Formula, Symmetry, System, Theory, Remark, ω_max(Γ) [cm-1], experiment
indium(III) arsenate, No. 88, on the lattice of BiAsO4, r2SCAN, without LO-TO splitting, 709, -
ordered ZnSe0.125Te0.875, No. 115, -, r2SCAN, without LO-TO splitting, 194, -
Sr6SiGeO2, No. 44, at 1 GPa, PET-OMAD-S (machine-learned potential), without LO-TO splitting, 365, -
In2SbS, No. 123, -, HSE06, "doubtful: the k-mesh, or the interpolation on it, may be too coarse; without LO-TO splitting", 170, -
Ba2SH2, No. 164, at 8 GPa, r2SCAN, without LO-TO splitting, 883, -
bismuth niobate, No. 15, -, r2SCAN, without LO-TO splitting, 759, "BiNbO4 (Pnna): highest zone-centre phonon = 894 cm⁻¹ (powder, Raman scattering at room temperature)"
chalcopyrite ZnSiSb2, -, +0.5% biaxial strain in the (100) plane, PBEsol, without LO-TO splitting, 335, -
MgLu2CoO6, No. 148, -, r2SCAN, without LO-TO splitting, 710, -
Cr2Mn3Al, No. 123, -1.5% biaxial strain in the (001) plane, r2SCAN, without LO-TO splitting, 389, -
YCuTe2O8, No. 2, on the lattice of YCuW2O8, MACE-MPA-0 (machine-learned potential), without LO-TO splitting, 738, -
V4Ni, C2/m, -, PET-OMat-S (machine-learned potential), without LO-TO splitting, 285, -
CaAl2Si2O8, P-3, -, HSE06, without LO-TO splitting, 1187, -